Simulation summary

We ran GGA-PBE on tetragonal LaVO4 (space group #141) (+2% equibiaxial strain in (100)) and found that its volume is 16.0 Å³/atom. Experimentally, unstrained LaVO4 (P21/c) has a volume of 13.91 Å³/atom (diffraction).
We ran GGA-PBE on LiBiO2 (space group R-3m) and found that its lowest optical phonon at the zone centre (negative if imaginary) is -179.8 cm⁻¹ and its mean electronic relative permittivity is 6.234.
We ran GW (G0W0@PBE) on hexagonal Na3Sb (space group #194) (at 1 GPa) and found that its calculated smallest direct gap is 1.065 eV. In the lab, Na3Sb (hexagonal, P63/mmc) shows a band gap of 1.1 eV (n-type photocathode).
When TaO2 (space group I41/amd) is calculated with SCAN, the density of states within about 0.2 eV of the Fermi level is 0.211 states/eV per atom.